We ran MACE-MPA-0 (machine-learned potential) on L10 NiFe and found that its mean atomic volume is 11.4 Å³/atom. Experiment gives it a volume of 11.49 Å³/atom (diffraction).

When tetragonal Ba₃ZrTi₂O₉ in P4/mmm is calculated with hybrid DFT (HSE06), the computed bandgap is 3.14 eV.

When monoclinic InAl₂AsSb₂ in Cm is calculated with GW (G₀W₀@LDA), the computed Eg (direct) is 0.978 eV.

We ran MS2 on rhombohedral La₂TiFeO₆ in R3̄ and found that its maximum spin magnetic moment on a single atom is 0.089 μB.

We ran DFT-LDA on orthorhombic Al₃As₂Sb in Imm2 (+2.4% [100] uniaxial strain) and found that its computed Eg (direct) is 1.199 eV.

We ran SCAN on tetragonal YVO₂Se₂ in P4̄m2 (pressurized to 6 GPa) and found that its D(E) averaged from about 0.2 eV below to about 0.2 eV above EF is 0.465 states/eV per atom.

When orthorhombic Sr₂ScNbO₆ in Amm2 (+1.5% (010) biaxial strain) is calculated with HSEsol (remark: doubtful: the step to a band edge, which was taken from another method's bands, may not hold here), the computed bandgap is 2.96 eV.

When rhombohedral ordered Cd₀.₅Zn₀.₅O in R3m (pressurized to 2 GPa) is calculated with mBJ, the computed Eg (direct) is 1.664 eV.

We ran AM05 on monoclinic Hf₃CN₂ in C2/m (-2% (001) biaxial strain) and found that its D(E) averaged from about 0.4 eV below to about 0.4 eV above EF is 0.239 states/eV per atom, its energy difference ΔE with respect to the unstrained lattice is 19.43 meV/atom and its mean in-plane normal stress in the tension-positive convention is -14.10 GPa.

We ran PET-OMAD-S (machine-learned potential) on orthorhombic PtPdZn₂ in Pmmm (+1% (001) biaxial strain) and found that its energy difference ΔE with respect to the unstrained lattice is 2.311 meV/atom and its mean in-plane normal stress in the tension-positive convention is 2.662 GPa.

We ran SevenNet-l3i5+D3(BJ) (machine-learned potential) on monoclinic Sc₅GaN₆ in P2/m and found that its Voigt–Reuss–Hill shear modulus is 127.6 GPa and its modulus of elasticity (Hill average) is 318.3 GPa.

When orthorhombic ZrAlB₄ in Pmmm (-1% (001) biaxial strain) is calculated with DFT (PBE), the mean atomic volume is 9.3 Å³/atom.

We ran DFT (PBEsol) on gaspéite (nickel(II) carbonate) and found that its maximum spin magnetic moment on a single atom is 1.515 μB. As measured, it has an ordered moment of 1.9 μB (for Ni, at 4.5 K, by neutron diffraction, on a powder).

We ran DFT-LDA on tetragonal RbGaCuAs₂ in P4̄m2 (pressurized to 8 GPa) and found that its change in cell volume is -13.44 %.

We ran SCAN on cubic zinc phosphide (Zn₃P₂) in Pn3̄m (remark: doubtful: it includes the strain energy of another functional's geometry) and found that its formation energy from the elements is -0.04 eV per atom. Experiment gives Zn3P2 (P42/nmc) a formation enthalpy of -38 kcal/mol, or -0.33 eV/atom (298 K).

When orthorhombic magnesium hafnate (MgHfO₃) in Pnma is calculated with MACE-MPA-0 (machine-learned potential) (remark: without LO-TO splitting), the highest optical phonon frequency at Γ is 747 cm⁻¹.